* Lu2Se3 (lutetium sesquiselenide) (R-3c, rhombohedral): B3PW91 cell volume per atom 27.5 Å³/atom
* Sr6HfO8 (Fm-3m, cubic): r2SCAN+rVV10 cell volume per atom 17.2 Å³/atom
* WMo2 (Fmmm, orthorhombic): DFT-PBEsol cell volume per atom 15.4 Å³/atom
* ordered Sn0.375Ge0.25Si0.375 (P3m1, trigonal): SCAN+rVV10 cell volume per atom 25.5 Å³/atom
* ordered Al0.75In0.25As (P-43m, cubic): MACE-MPA-0 (machine-learned potential) cell volume per atom 24.8 Å³/atom
* SnS (stannous sulfide) (Pnma, orthorhombic), uniaxially strained by +2.4% along [001]: CHGNet 0.3.0 (machine-learned potential) (remark: doubtful: it relaxed to a cell whose proportions differ from the given one's by over 8%) cell volume per atom 25.8 Å³/atom [experiment: unstrained SnS (Pnma): volume = 24.31 Å³/atom (diffraction)]
* In2Al2P3Sb (R3m): DFT-PBEsol cell volume per atom 24.9 Å³/atom
* SC16 GaAs (Pa-3), +0.75% biaxial strain in the (111) plane: DFT (r2SCAN) cell volume per atom 21.3 Å³/atom [experiment: unstrained GaAs (F-43m): volume = 22.59 Å³/atom (diffraction)]
* scheelite calcium wolframate, uniaxially strained by +2% along [001]: mBEEF cell volume per atom 13.7 Å³/atom [experiment: unstrained CaWO4 (I41/a): volume = 13.03 Å³/atom (diffraction)]
* TaW (Cmmm, orthorhombic): MACE-MPA-0 (machine-learned potential) cell volume per atom 17.0 Å³/atom
* Ga2Al2TeS3Se2 (P1, triclinic): hybrid DFT (HSE06) cell volume per atom 25.3 Å³/atom
* BaRu2BP (I4mm, tetragonal): SevenNet-l3i5 (machine-learned potential) cell volume per atom 19.1 Å³/atom
* Sc2TiN3 (P-3m1, trigonal): DFT-PBEsol cell volume per atom 10.4 Å³/atom
* NbCoSi (F-43m, cubic), uniaxially strained by +3% along [111]: DFT (LDA) cell volume per atom 14.3 Å³/atom
* Sr4Mg2SbAs3 (Cm, monoclinic): WC cell volume per atom 29.7 Å³/atom
* KPS (P21/m, monoclinic): SevenNet-0 (machine-learned potential) cell volume per atom 29.1 Å³/atom